First-principles data

Q: What does TASK give for ordered Zr0.75Ti0.25O2 in Pm?
A: The median optical transition energy is 8.623 eV.

Task: estimate the DFT-r2SCAN result for a Rh_Ti center in rock-salt TiN in Fm-3m (1/16 substitution).
Answer: DOS within ~0.4 eV of EF 0.461 states/eV per atom

Experiment gives Li3NbO4 (C2/m) a volume of 9.39 Å³/atom (20 K, diffraction).
Task: estimate the SevenNet-l3i5 (machine-learned potential) result for lithium niobium oxide (Li3NbO4) in Pmn2_1.
Answer: average volume per atom 12 A^3/atom

Q: What does DFT-PBEsol give for the (10-10) surface of PdNiGe in P-62m (16.1 Å film)?
A: The E_surf is 1.8 J m-2.

Task: estimate the DFT-HSE06 result for Rb2Na2Cu2SbP in Pm.
Answer: electron effective mass m* 0.27 mₑ

Q: What does DFT-PBEsol give for Sn substituting for Sb in Hf3Sb in P1 (1 in 8)?
A: The DOS within ~0.4 eV of EF is 0.726 states/eV per atom.

Task: estimate the EV93 result for a neutral Cd interstitial in CdZn7S6Te2 in Cm (32-atom cell).
Answer: calculated width of the largest electronic gap close to EF 0.812 eV and calculated energy gap between occupied and unoccupied states 0.812 eV

Q: What does DFT (LDA) give for a neutral Ge vacancy (site 8 of 8) in Sn3Ge8Si in Cm (36-atom cell, from the pure elements)?
A: The E_form is 1.4 eV.